DFT results

Compound; Space group; System; experimental value; Functional; Volume [Å³/atom]
AgCd3(H2PO3)8·4H2O; #1; -; -; r2SCAN+rVV10; 10.1
palmierite-type tristrontium phosphate; -; -; volume = 12.76 Å³/atom (300 K, diffraction); r2SCAN meta-GGA; 12.8
tetrafluorobenzoquinone; #14; -; volume = 12.27 Å³/atom (100 K, diffraction); r2SCAN+rVV10; 11.5
MnAlSiO5; #58; -; -; r2SCAN meta-GGA; 11.5
Bi4Se3S3; Pmc21; -; -; r2SCAN+D4; 26.8
LiInSiSe4; #82; -; -; r2SCAN+rVV10; 25.0
Y7Sc24NbO48; #148; -; -; r2SCAN meta-GGA; 12.6
PbZn26O27; F-43m; -; -; HSE06 hybrid DFT; 12.2
Mg2AgIn; #123; -; -; r2SCAN meta-GGA; 20.2
La2CuSi2; #12; -; -; r2SCAN meta-GGA; 22.7
Ag2PdPt3S8; #10; -; -; r2SCAN+rVV10; 19.1
Ti2Pt3; Cmcm; -; -; r2SCAN meta-GGA; 15.6
Sr2Y2O5; Cmcm; -; -; r2SCAN meta-GGA; 15.5
Mg2ZnWO6; #146; -; -; r2SCAN meta-GGA; 10.6
BiZn4Cr3(P2O7)4; #1; -; -; r2SCAN+U; 11.5
beta-NaFeO2-type zinc germanium dinitride; -; -; volume = 11.40 Å³/atom (diffraction); r2SCANh; 11.3
stannite CuZn2GaSe4; I-42m; -; -; r2SCAN+rVV10; 22.0
V2Mn3Ga; #65; -; -; r2SCAN meta-GGA; 13.7
Ba2HfO4; #139; -; -; PBE0; 16.7
potassium calcium triiodide; #63; -; -; r2SCAN meta-GGA; 40.7
BiGeTe3; #148; -; -; rev-vdW-DF2; 33.7
TaV; #194; -; -; r2SCAN meta-GGA; 15.8
HfPt3; #59; -; HfPt3 (P63/mmc): volume = 15.83 Å³/atom (diffraction); r2SCAN meta-GGA; 16.2
U5O4S5; #139; -; -; r2SCAN meta-GGA; 18.6
Hf12Zr4CN15; #164; no spin; -; r2SCAN meta-GGA; 11.8
black dioptase (CuSiO3); R-3; -; volume = 15.50 Å³/atom (diffraction); r2SCAN meta-GGA; 15.6
MgCd2S3; Cmc21; -; -; r2SCAN+rVV10; 24.1
Mg2HgS3; Fdd2; -; -; r2SCAN+rVV10; 23.4
Sc2InN; #194; -; -; HSE06 hybrid DFT; 17.1
BaSm2PtO5; #127; -; volume = 14.64 Å³/atom (diffraction); r2SCAN meta-GGA; 14.7
SmTaN2; #62; -; -; r2SCAN meta-GGA; 13.1
V4C3; #166; -; -; r2SCAN meta-GGA; 9.7